Simulation summary

Crystal, Space group, Case, Functional, Remark, Result, observed
BaCaPt, P4/nmm, -, r2SCAN+rVV10, doubtful, DOS within ~0.2 eV of E_F 0.471 states/eV per atom, -
ordered MoSSe0.5Te0.5, -, "P_Se defect in a sheet, on 1 of 6 sublattice sites", DFT-PBEsol, doubtful, E_vac − E_VBM 5.05 eV, -
infinite-layer LaNiO2, -, "K_La defect, on 1 of 8 sublattice sites", DFT-HSE06, -, total spin magnetic moment of the cell 5.929 Bohr magnetons; largest atomic spin magnetic moment 0.829 Bohr magnetons, -
CrNbF6, P4/mmm, -, PET-OMat-S (machine-learned potential), doubtful: it relaxed to a cell whose proportions differ from the given one's by over 8%, V/N 18.4 Å3/atom, "CrNbF6 (I4/mmm): volume 16.22 Å³/atom (293 K, diffraction)"
ScHfPt4Al2, P-6m2, -, DFT-r2SCAN, -, unit-cell edge length a 4.240 Å; unit-cell parameter c 8.703 Å, -
Cu2Ni3Ge2, R-3m, "(10-11)-oriented surface, film thickness 10.1 Å", optPBE-vdW, -, E_vac − E_F 4.92 eV, -
Nb2V4MoMn, Cmmm, -, SevenNet-0 (machine-learned potential), -, S-wave velocity of the polycrystalline material 1.837 km s⁻¹; Debye temperature (elastic) 255.1 K, -
Nb6WPt, I4/mmm, "(100) surface, 11.4 Å film", r2SCAN+SOC, doubtful: it includes the strain energy of another functional's geometry, γ_surf 2.42 J m-2, -
LaRhPdGa2, P4/nmm, "(100)-oriented surface, film thickness 4.3 Å", vdW-DF3-opt2, -, E_vac − E_F 3.06 eV, -
CoNiCu3, Cm, -, DFT-r2SCAN, -, unit-cell edge length a 4.304 Å; unit cell dimension b 2.487 Å; unit-cell parameter c 10.48 Å; density ρ 9.208 g/cc; mean nearest-neighbour distance 2.485 Å; average distance d_avg from Ni to the 12 nearest atoms 2.491 Å, -
LaRuIn4, Pmma, -, DFT-PBEsol, -, V/N 22.9 Å3/atom, -
4H-Ag, P63/mmc, "Cu substituting for Ag (site 2 of 2), 1 in 36", r2SCAN+SOC, -, DOS within ~0.4 eV of E_F 0.266 states/eV per atom, -
SnGe3Si6, I-4m2, -, DFT-HSE06, -, calculated maximum bandgap in the neighbourhood of the Fermi energy 0.819 eV; calculated HOMO-LUMO energy gap ΔE_HL 0.819 eV, -
SrCa11, P4/mmm, "neutral Ca vacancy (site 2 of 5), 24-atom cell, Sr-rich", DFT-r2SCAN, -, E_form 1.31 eV, -
Ca2RuPt3Si4, P-4m2, "V_Pt[0] defect (5-fold site), calculated in a cell of 30 atoms", r2SCAN+SOC, -, DOS within ~0.4 eV of E_F 0.344 states/eV per atom, -
Cs2NaAsBr6, Fm-3m, "Na_i[0] defect, 30-atom supercell, referenced to the pure elements", SOGGA11, doubtful: it includes the strain energy of another functional's geometry, E_form 1.67 eV, -
La3SO3, R-3, "neutral Cu interstitial, 28-atom cell", DFT-r2SCAN, -, total spin magnetic moment of the cell 1 Bohr magnetons; largest atomic spin magnetic moment 0.208 Bohr magnetons, -
TiNbMo6, Amm2, "Ti_Mo[0] defect (site 1 of 4), calculated in a cell of 32 atoms", OFR2, -, DOS within ~0.4 eV of E_F 0.741 states/eV per atom, -
LiPoO2Br, P21/m, "(010) surface, 8.2 Å film", DFT-HSE06, -, electron affinity 3.29 eV, -
Ca4Zn3In, I4/mmm, -, PET-OMat-S (machine-learned potential), -, formation energy per atom -0.31 eV per atom, -
Al3B2N5, R3m, "neutral N vacancy (site 2 of 5), 40-atom cell", rMS-RPBEl, -, calculated maximum bandgap in the neighbourhood of the Fermi energy 1.219 eV; calculated HOMO-LUMO energy gap ΔE_HL 0.000 eV, -
yttrium tetraboride, P4/mbm, "Al_B defect (site 1 of 3), on 1 of 32 sublattice sites", DFT-r2SCAN, -, "unit-cell edge length a 7.153 Å; unit-cell parameter c 4.127 Å; ⟨d_NN⟩ (dopant site, 5-fold coordination) 1.956 Å; volumetric strain based on volume per atom 4.178 %", -
A15 Nb3Pt, Pm-3n, -, DFT-r2SCAN, -, unit-cell edge length a 5.168 Å, a = 5.15 Å (experimental value quoted from earlier compilations)
K2NaMnCl6, I4/m, "K_i[0] defect, calculated in a cell of 30 atoms", r2SCAN+rVV10, -, total spin magnetic moment of the cell 13 Bohr magnetons; largest atomic spin magnetic moment 4.303 Bohr magnetons, -